Crystal & Space group & Case & Method & Remark & Result & experimental value \\
\hline
FeB2 (100) & No. 62 & 9.6 Å thick film & MACE-MPA-0 (machine-learned potential) & - & specific surface energy 1.8 J/m² & - \\
Sn2Si3Ge5 & Cm & - & PET-OMat-S (machine-learned potential) & - & ΔE_f 0.1 eV/atom & - \\
γ-TeO2 & P212121 & (001) surface, 13.2 Å film & HSE06@PBE & - & calculated lowest direct bandgap 4.249 eV & bulk TeO2 (alpha-TeO2 (paratellurite), P41212): smallest direct gap 3.79 eV (powder, diffuse reflectance spectroscopy) \\
GaBi & - & (110) film, about 11 Å thick, with Sb for the outermost Bi & HSE06+D3(BJ) & - & ionisation energy 4.6 eV & - \\
ordered TaW0.5Mo1.5 (010) & No. 38 & 9.2 Å thick film & PBEsol & - & calculated band-gap energy 0.0 eV & - \\
Cr2ZrN3 & No. 69 & V_N^{0} defect (next to 5 Cr and 1 Zr), relative to the pure elements, supercell of 24 atoms & PBEsol & - & defect formation energy 1.5 eV & - \\
alpha-quartz GeO2 & P3121 & - & PBE+D3(BJ) & - & calculated largest gap near E_F 3.053 eV; calculated energy separation between the highest filled and lowest empty states 3.053 eV & band gap 6.6 eV (hexagonal, quartz type) \\
GaAu (010) & No. 62 & 5.6 Å thick film & PBEsol & doubtful & average DOS within approximately ±0.2 eV of the Fermi level 0.325 states/eV per atom & - \\
Ni7Pt5Fe4 & No. 115 & Ag_Pt defect (next to 4 Fe and 8 Ni), 20% Ag-doped & r2SCAN & - & average DOS within approximately ±0.4 eV of the Fermi level 0.636 states/eV per atom; spin polarization near the Fermi level -57.87 %; cell spin magnetic moment 19.83 Bohr magnetons; largest atomic spin magnetic moment 3.373 Bohr magnetons & - \\
Ti3Sr2BaO9 & No. 164 & Ru_Ti defect (site 2 of 2), 1 out of 6 & PBEsol & - & unit-cell edge length a 5.545 Å; cell parameter along the c axis 6.771 Å; mean distance between the dopant and its 6 nearest neighbours 1.960 Å; volume change per atom -0.097 % & - \\
rhombohedral WS2 & - & - & HSE06@PBE & - & calculated band-gap energy 1.3 eV & optical gap 2.07 eV (3R) \\
HfTi3N4 & R-3m & neutral N interstitial, 32-atom cell & LDA & - & average DOS within approximately ±0.4 eV of the Fermi level 0.366 states/eV per atom & - \\
β-ZrSi & Cmcm & (010) surface, 9.9 Å film & PBE & - & average DOS within approximately ±0.2 eV of the Fermi level 0.906 states/eV per atom & - \\
ordered Ge0.75Si0.25 & No. 160 & P_Si defect, 1 out of 7 & PBEsol & doubtful & energy of substitution 0.5 eV & - \\
Ti2CN & No. 166 & N_C^{0} defect, relative to the pure elements, supercell of 32 atoms & r2SCAN & doubtful: it includes the strain energy of another functional's geometry & defect formation energy -2.1 eV & - \\
GaLiSSe (100) & No. 31 & 9.7 Å thick film & PBEsol & - & specific surface energy 0.3 J/m² & - \\
chalcopyrite InAgS2 (110) & No. 122 & 6.3 Å thick film & HSE06@PBE & - & ionisation energy 6.6 eV & - \\
CuSrBaO3 (010) & No. 44 & 8.1 Å thick film & PBEsol & - & ionisation energy 3.4 eV & - \\
TiAu2MgGe2 (11-20) & No. 160 & 6.4 Å thick film & PBE & - & EA 4.2 eV & - \\
hexagonal NbSi2 & - & - & PBE & - & average DOS within approximately ±0.2 eV of the Fermi level 0.391 states/eV per atom & - \\
zinc-blende MgTe (110) & - & 16.1 Å thick film & LDA & - & calculated band-gap energy 2.3 eV & bulk MgTe (F-43m): band gap 3.5 eV (quoted in the Experimental column of Table 1) \\
ordered SrHf0.5Zr0.5O3 & No. 87 & - & PBE & doubtful: the cell and its end members may not have kept one structure & mixing energy relative to SrZrO3 and SrHfO3 in the I4/mcm structure 0.105 meV per atom & - \\
AgSbBr4 & No. 10 & 2D slab, 1 layer thick & PBE+D3(BJ) & - & average nearest-neighbor distance ⟨d_NN⟩ 2.821 Å; height difference Δz between the highest and lowest atoms 3.455 Å; unit-cell edge length a 4.046 Å; length of lattice vector b 7.159 Å & - \\
wurtzite AlP & P63mc & (10-10) surface, 10.1 Å film & LAK & doubtful: it includes the strain energy of another functional's geometry & specific surface energy 1.0 J/m² & - \\
ordered Be2Zn3Se1.5S0.5Te3 & No. 6 & - & PET-MAD-S 1.6 (machine-learned potential) & - & volume 24 A^3/atom & - \\
Ta5AuS & F-43m & - & optB88-vdW & doubtful: it includes the strain energy of another functional's geometry & ΔE_f -0.4 eV/atom & - \\
ordered In0.25Ga0.75N & No. 8 & - & HSE06@PBE & - & calculated band-gap energy 2.2 eV & In0.25Ga0.75N (alloy, wurtzite, P63mc): band gap 2.71 eV (film, spectroscopic ellipsometry) \\
Co2AgLiO4 & No. 12 & - & PBEsol & doubtful & lowest zone-center optical phonon frequency (negative if imaginary) -104.6 cm-1 & - \\
Zr2HfN3 & No. 71 & - & PBE & doubtful: it includes the strain energy of another functional's geometry & ΔE_f -1.8 eV/atom & - \\
HfSSe & No. 164 & P_S defect, 12.5% P-doped & PBEsol & doubtful & cell spin magnetic moment 0.167 Bohr magnetons; largest atomic spin magnetic moment 0.057 Bohr magnetons & - \\
wurtzite GaN (10-10) & - & 11.0 Å thick film & PBE & doubtful: it includes the strain energy of another functional's geometry & specific surface energy 1.6 J/m² & - \\
HgCd2S2Se (010) & No. 8 & 6.2 Å thick film & r2SCAN & - & average nearest-neighbor distance ⟨d_NN⟩ 2.514 Å; geometric slab thickness excluding atomic radii 4.639 Å; minimum distance between any two atoms 2.462 Å & - \\